Calculated properties

When La2ZnSi (lanthanum zinc silicide) (No. 123) is calculated with SevenNet-0 (machine-learned potential), the mean atomic volume is 25.9 Å³/atom. We ran HSE06+D3 on CdI2-type SnSe2 (+0.75% equibiaxial strain in (10-10)) and found that its computed E_g is 1.38 eV. Experiment gives unstrained SnSe2 (1T layered hexagonal (trigonal), P-3m1) a band gap of 1.0 eV (optical absorption).